Q: What does revPBE give for δ-MoN in P6_3mc (-1.5% biaxial strain in the (0001) plane, other dimensions held)?
A: The theoretical bandgap is 0.00 eV.
In experiments on unstrained MoN (P63mc), the band gap is 0 eV (a metal, no gap).

Task: estimate the HSEsol result for hexagonal MoSnSe4 in P-6m2.
Answer: theoretical bandgap 0.00 eV

Task: estimate the HSE06@PBE result for monoclinic TaLa2KO6 in P2_1/c.
Answer: theoretical bandgap 5.95 eV

Task: estimate the GGA-PBEsol result for triclinic GaAlIn2S6 in P1.
Answer: theoretical bandgap 1.45 eV

Task: estimate the PW91 result for Ag2CuSn in Pmn21 (at 15 GPa).
Answer: theoretical bandgap 0.00 eV

Q: What does r²SCAN give for orthorhombic AgCa in Cmcm (+1% biaxial strain in the (001) plane, other dimensions held)?
A: The theoretical bandgap is 0.00 eV.

Q: What does SCAN give for orthorhombic RuCoHfSi2 in Cmme?
A: The theoretical bandgap is 0.00 eV.

Q: What does HSE06@PBE give for tetragonal Hf2Rb2O5 in P4/mmm?
A: The theoretical bandgap is 3.55 eV.

Q: What does DFT-LDA give for trigonal ZrSrI2 in P-3m1?
A: The theoretical bandgap is 0.00 eV.

Q: What does GGA-PBEsol give for NaMgHBr2 in Pmmm (at 2 GPa)?
A: The theoretical bandgap is 3.63 eV.

Task: estimate the HSE06@PBE result for AlGa2P3O12 in C2 (+1% uniaxial strain along [010]).
Answer: theoretical bandgap 6.54 eV

Task: estimate the PBEsol0 result for Y2ScAlO6 in P-6m2.
Answer: theoretical bandgap 5.56 eV